Computed values

## PbZnSe2 in P3m1, No. 156, under 1 GPa pressure
PBE results
mean atomic volume: 30.0 Å3/atom

## NbTi5O12 in C2/m, No. 12, (001)-plane biaxial strain: -0.8%
PBEsol results
mean atomic volume: 10.5 Å3/atom

## Li2Ni3NbO8 in P63mc, No. 186, (0001)-plane biaxial strain: -3%
PBE results
mean atomic volume: 9.7 Å3/atom

## Ba2SrSn3O9 in Cmmm
PBEsol results
mean atomic volume: 13.8 Å3/atom

## ordered Ge0.4Si0.6 in Cm, No. 8, under 3 GPa pressure
MACE-MPA-0 (machine-learned potential) results
mean atomic volume: 20.7 Å3/atom

## hcp Fe in P63/mmc
LDA results
mean atomic volume: 9.5 Å3/atom
expt.: Fe (Im-3m): volume 11.76 Å³/atom (298 K, diffraction)

## ordered In0.5Ga0.5Te in I222, No. 23, (010)-plane biaxial strain: -1%
MACE-MPA-0 (machine-learned potential) results
mean atomic volume: 31.0 Å3/atom

## TiNbN2 in P3m1, No. 156
MACE-MPA-0 (machine-learned potential) results
mean atomic volume: 12.4 Å3/atom

## RbSbF6 (rubidium hexafluoroantimonate) in R-3, No. 148
r2SCAN results
mean atomic volume: 16.1 Å3/atom

## MnP-type NiSi in Pnma, +1.6% biaxial strain in the (001) plane
GFN1-xTB (tight binding) results
remark: doubtful: it relaxed to a cell whose proportions differ from the given one's by over 8%
mean atomic volume: 14.1 Å3/atom
expt.: unstrained NiSi (Pnma): volume 12.15 Å³/atom (diffraction)

## SnSi4C3Ge2 in R3m, No. 160
PBEsol results
mean atomic volume: 15.2 Å3/atom

## CoNiO2 in P2/m, No. 10, (001)-plane biaxial strain: -2.4%
LDA results
mean atomic volume: 8.3 Å3/atom

## MgCdCu2O4 in Pm
PBE results
remark: doubtful: the cell isn't fully relaxed
mean atomic volume: 13.1 Å3/atom

## MnFe2Ni9 in P-3m1, No. 164
PET-OMat-S (machine-learned potential) results
mean atomic volume: 11.1 Å3/atom

## Mo in Im-3m
LDA results
mean atomic volume: 15.0 Å3/atom
expt.: volume 15.58 Å³/atom (diffraction)

## Ru3Sb in Pm-3m, No. 221
PBE results
mean atomic volume: 15.4 Å3/atom

## Ga3AlN3Sb in P3m1, No. 156, (0001)-plane biaxial strain: +1%
rev-vdW-DF2 results
mean atomic volume: 15.4 Å3/atom

## Mg6Ni16As7 in Fm-3m, No. 225
PBE results
mean atomic volume: 13.2 Å3/atom

## Zr3Si5C8 in P-4, No. 81, (100)-plane biaxial strain: +0.5%
LDA results
mean atomic volume: 12.1 Å3/atom

## Ba3FeIr2O9 in P63/mmc
PBE+U results
mean atomic volume: 13.8 Å3/atom

## ordered HfSi0.5Ge0.5 in Pmmm, No. 47
MACE-MPA-0 (machine-learned potential) results
mean atomic volume: 18.5 Å3/atom

## Si6GeC5 in P31m, No. 157, under uniaxial strain of +3% in the [11-20] direction
PET-MAD-S 1.6+D3(BJ) (machine-learned potential) results
mean atomic volume: 11.8 Å3/atom

## Mn2PtNi5 in Pmmm, No. 47, under uniaxial strain of +1% in the [100] direction
PBEsol results
mean atomic volume: 11.5 Å3/atom

## Al2B4N5As in P3m1, at 6 GPa
PBE+D3(BJ) results
mean atomic volume: 9.6 Å3/atom